First-principles data

When ZnCd2SeTe2 in I-4m2 is calculated with hybrid DFT (HSE06), the volume per atom is 31.0 Å3/atom.
We ran DFT-PBEsol on InNa2SbI6 in R3 (remark: doubtful) and found that its mean clamped-ion dielectric constant is 6.716 and its zero-frequency electronic refractive index (directional average) is 2.592.
When Ni2Ag3 in R-3m (on the lattice of Pt2Ag3) is calculated with HISS, the net magnetic moment μ is 0.44 μB/atom.
When AlFe2Ge in Fm-3m is calculated with DFT (r2SCAN), the E_form is 0.04 eV/atom.
When KAgF6 in R-3m (at 4.5 GPa) is calculated with DFT (r2SCAN) (remark: without LO-TO splitting), the maximum zone-center phonon frequency (no LO-TO splitting) is 648 cm-1.
We ran SevenNet-0 (machine-learned potential) on BaPtAu4 in Cmmm (at 2 GPa) (remark: without LO-TO splitting) and found that its maximum zone-center phonon frequency (no LO-TO splitting) is 143 cm-1.
When Al3In2As2Sb3 in R3m (-4.5% equibiaxial strain in (0001), other strain components zero) is calculated with hybrid DFT (HSE06), the mean distance to the closest neighbouring atom is 2.543 Å, the shortest In–neighbor distance in the first coordination shell is 2.570 Å and the d_max from In to its first coordination shell is 2.765 Å.
We ran AM05 on InNi2Nb in Fm-3m and found that its density of states within about 0.2 eV of the Fermi energy is 0.656 states/eV per atom and its mean magnitude of the group velocity on the Fermi surface is 3.124 10⁵ m/s.
When SnAl2BaO6 in R-3 is calculated with MACE-MPA-0 (machine-learned potential), the G_Hill is 45.53 GPa, the Young's modulus E in the Hill approximation is 120.3 GPa, the elastic stiffness constant C11 is 246.8 GPa, the elastic stiffness constant C12 is 91.15 GPa, the elastic stiffness constant C13 is 45.61 GPa and the elastic stiffness constant C33 is 177.4 GPa.
When AlAuTi in Immm is calculated with BEEF-vdW, the density of states within about 0.2 eV of the Fermi energy is 0.901 states/eV per atom and the relative total energy (F-43m phase taken as zero) is -97.40 meV per atom.
We ran MACE-MPA-0 (machine-learned potential) on Al3GaP3Sb in Amm2 (remark: without LO-TO splitting) and found that its maximum zone-center phonon frequency (no LO-TO splitting) is 398 cm-1.
We ran vdW-DF-cx on Zr2MoC2N in P-3m1 (remark: doubtful: it includes the strain energy of another functional's geometry) and found that its E_form is -1.13 eV/atom.
We ran DFT (r2SCAN) on Al2LuSi2 in P-3m1 (ε_biax = +0.8% in the (0001) plane) and found that its volume per atom is 19.4 Å3/atom.
We ran r²SCANh on GaAl3O4 in C2 (remark: doubtful: it includes the strain energy of another functional's geometry) and found that its ΔH_mix relative to GaO (Immm) and AlO (Immm) is -31.84 meV per atom.
When Al9Cu2Sr in P6/mmm is calculated with r²SCAN+rVV10, the calculated energy gap is 0.00 eV.
We ran DFT (LDA) on SnAg2Te3 in Cmc21 and found that its E_form is -0.04 eV/atom.
We ran DFT-PBEsol on Cd2AgCuBa2S5 in Cm (+2.25% equibiaxial strain in (001), other strain components zero) and found that its frequency of the lowest Γ-point optical mode (negative values denote imaginary frequencies) is 36.97 cm-1.
When LiRb5SOTe in P4mm is calculated with r²SCAN+D3(BJ)-ATM, the mean clamped-ion dielectric constant is 2.966 and the zero-frequency electronic refractive index (directional average) is 1.722.
When Ni2B in P-62m is calculated with DFT (r2SCAN), the E_form is -0.22 eV/atom. When Ni2B (tetragonal, I4/mcm) is measured, the formation enthalpy is -63.8 kJ/mol, or -0.22 eV/atom (298 K).
We ran r²SCAN+rVV10+SOC on AlCd2KS4 in I-42m and found that its E_form is -1.15 eV/atom.
We ran r²SCAN-L on In2Sc3YN6 in P3m1 (ε_biax = +1.5% in the (10-10) plane) and found that its calculated energy gap is 0.70 eV.
When HgZn7Te8 in P3m1 is calculated with DFT-PBEsol, the E_form is -0.36 eV/atom.
We ran r²SCAN+rVV10 on Zr2S3Te in P3m1 (ε_biax = +0.5% in the (0001) plane) and found that its density of states within about 0.2 eV of the Fermi energy is 0.205 states/eV per atom, its strain energy E_s is 0.451 meV per atom and its ⟨σ_∥⟩ (tension positive) is 0.674 GPa.
We ran MS2 on CuAu-I ordered InGaAs2 in P-4m2 (+3% uniaxial strain along [001]) and found that its volume per atom is 25.5 Å3/atom.
When In2Sb2S3Se3 in R3m (+2% equibiaxial strain in (0001), other strain components zero) is calculated with r²SCAN+D3(BJ), the mean distance to the closest neighbouring atom is 2.704 Å, the shortest Sb–neighbor distance in the first coordination shell is 2.673 Å and the d_max from Sb to its first coordination shell is 2.999 Å.
When NbYMg2O6 in R3 (cell parameters taken from Mg2ScNbO6) is calculated with r²SCAN50, the calculated direct gap E_g,dir is 8.948 eV.
We ran DFT (LDA) on AlTiSc2N in P4/mmm and found that its E_form is -1.22 eV/atom.
We ran PET-OMAD-S (machine-learned potential) on InLaSi2 in P-3m1 (ε_biax = -3% in the (11-20) plane) and found that its volume per atom is 22.2 Å3/atom.
We ran OFR2 on SnMn2S4 in Cmmm ([010], [100] shear strain component = +1.5%) and found that its largest local magnetic moment (spin contribution) is 4.289 μB.
When SnAu2Zn in Pm is calculated with SevenNet-l3i5 (machine-learned potential) (remark: doubtful: it relaxed to a cell whose proportions differ from the given one's by over 8%), the frequency of the lowest Γ-point optical mode (negative values denote imaginary frequencies) is 37.28 cm-1.
When Mn5Ge in P-3m1 is calculated with PET-OMat-S (machine-learned potential), the frequency of the lowest Γ-point optical mode (negative values denote imaginary frequencies) is 160.6 cm-1.
We ran DFT (LDA) on PtGe in P213 and found that its volume per atom is 15.7 Å3/atom. Measurements on PtGe (Pnma) find a volume of 16.08 Å³/atom (diffraction).